Calculated properties

* Al3NiPtIr (P4mm, #99): r2SCAN average volume per atom 13.2 Å³ per atom
* GaBP2 (R3m), +1% biaxial strain in the (0001) plane: PBE+D3(BJ) average volume per atom 15.9 Å³ per atom
* rock-salt LaP, pressure: 2 GPa: LDA average volume per atom 25.8 Å³ per atom [measured: LaP (Fm-3m) at ambient pressure: volume 27.18 Å³/atom (diffraction)]
* zinc-blende CdSe (F-43m), +1.6% biaxial strain in the (001) plane: PBEsol average volume per atom 28.5 Å³ per atom [measured: unstrained CdSe (P63mc): volume 28.05 Å³/atom (diffraction)]
* Al2PtIr (P4/mmm, #123): PET-OMat-S (machine-learned potential) average volume per atom 14.3 Å³ per atom
* cubic perovskite CaCsBr3: PET-OMAD-S (machine-learned potential) average volume per atom 35.8 Å³ per atom
* Pt (Fm-3m, #225), pressure: 6 GPa: MEAM (force field) average volume per atom 14.7 Å³ per atom [measured: Pt (Fm-3m) at ambient pressure: volume 15.09 Å³/atom (diffraction)]
* Mg2CaAs2 (P-3m1, #164): LAK average volume per atom 23.6 Å³ per atom [measured: volume 23.26 Å³/atom (diffraction)]
* TaVN2 (Imm2, #44): PBE average volume per atom 9.9 Å³ per atom
* ZnTe (F-43m, #216), under biaxial strain of -3.6% in the (001) plane: PBEsol average volume per atom 27.0 Å³ per atom [measured: unstrained ZnTe (F-43m): volume 28.22 Å³/atom (diffraction)]
* L12 CuAu3: r2SCAN average volume per atom 16.1 Å³ per atom [measured: volume 17.07 Å³/atom (diffraction)]
* anti-CdCl2-type Cs2O (R-3m, #166): PET-OMAD-S (machine-learned potential) average volume per atom 33.4 Å³ per atom [measured: volume 33.10 Å³/atom (diffraction)]
* Hg2Pd (P4/mmm, #123): LDA average volume per atom 20.9 Å³ per atom
* VCu3Se4 (I-43m, #217): PET-MAD-S 1.6 (machine-learned potential) average volume per atom 18.3 Å³ per atom
* periclase (MgO): PBE average volume per atom 9.7 Å³ per atom [measured: volume 9.34 Å³/atom (296 K, diffraction)]
* delta-HfN: PET-MAD-S 1.6 (machine-learned potential) average volume per atom 11.6 Å³ per atom [measured: volume 11.53 Å³/atom (diffraction)]
* Li (Im-3m, #229): optB88-vdW average volume per atom 20.1 Å³ per atom [measured: volume 21.63 Å³/atom (293 K, diffraction)]
* Al6WTi (Cmmm, #65): PBEsol average volume per atom 15.1 Å³ per atom
* Cu2Ni (Immm, #71): LDA average volume per atom 10.6 Å³ per atom
* γ-AlTi, pressure: 2 GPa: PET-OMat-S (machine-learned potential) average volume per atom 16.0 Å³ per atom
* AuCs (Pm-3m, #221), pressure: 1.5 GPa: PBEsol average volume per atom 33.0 Å³ per atom [measured: AuCs (Pm-3m) at ambient pressure: volume 38.60 Å³/atom (293 K, diffraction)]
* rhombohedral Bi (R-3m, #166), pressure: 2 GPa: PBEsol average volume per atom 32.9 Å³ per atom [measured: Bi (R-3m) at ambient pressure: volume 34.99 Å³/atom (4 K, diffraction)]
* Ru2AlTi (P4/mmm, #123): PBEsol average volume per atom 13.7 Å³ per atom
* Nb2TaTiC4 (P4/mmm, #123): PBEsol average volume per atom 10.7 Å³ per atom
* AlCu2Pt (Fm-3m, #225): EAM (force field) average volume per atom 12.8 Å³ per atom
* B2 AlRu, ε_[110] = -0.8%, uniaxial: PBEsol average volume per atom 13.1 Å³ per atom [measured: unstrained AlRu (Pm-3m): volume 13.39 Å³/atom (diffraction)]
* 3C-SiC (F-43m), +2.4% uniaxial strain along [110]: PBEsol average volume per atom 10.6 Å³ per atom [measured: unstrained SiC (F-43m): volume 10.35 Å³/atom (diffraction)]
* zinc-blende InP, ε_[001] = +3%, uniaxial: SCAN average volume per atom 25.7 Å³ per atom [measured: unstrained InP (F-43m): volume 25.27 Å³/atom (diffraction)]
* alpha-ThSi2-type LaSi2: PBEsol average volume per atom 21.0 Å³ per atom
* SnIn2 (Fm-3m, #225): r2SCAN average volume per atom 30.8 Å³ per atom
* γ-CuBr (F-43m): SevenNet-0 (machine-learned potential) average volume per atom 23.1 Å³ per atom [measured: volume 23.03 Å³/atom (diffraction)]
* HfSiTe (P4/nmm, #129): PBEsol average volume per atom 21.0 Å³ per atom [measured: volume 21.84 Å³/atom (diffraction)]